First-principles data

| Crystal | Space group | Case | lab value | Functional | Remark | Mean atomic volume [A^3/atom] |
|---|---|---|---|---|---|---|
| W4S5Se3 | Pm | +2% (001) biaxial strain | - | GFN1-xTB (tight binding) | doubtful: it relaxed to a cell whose proportions differ from the given one's by over 8% | 18.3 |
| HfWSiPd | Pmmm | pressure: 2.5 GPa | - | PBE | - | 15.9 |
| Zr2S2SeTe | P3m1 | - | - | PBE+D3(BJ) | - | 24.5 |
| SiGa | I-4m2 | - | - | PET-MAD-S 1.6 (machine-learned potential) | - | 16.8 |
| 4H-SiC | P63mc | ε_[0001] = -0.8%, uniaxial | unstrained SiC (24-layer polytype, R3m): volume 10.37 Å³/atom (diffraction) | PET-OMat-S (machine-learned potential) | - | 10.4 |
| Nd4NiAs | P4/mcc | - | - | PBE | - | 27.5 |
| Cd3Zn5S5Se3 | Cm | ε_[010] = +0.8%, uniaxial | - | Stillinger-Weber (force field) | - | 22.8 |
| KPb2PCl2 | P-6m2 | pressure: 8 GPa | - | PBE | - | 25.0 |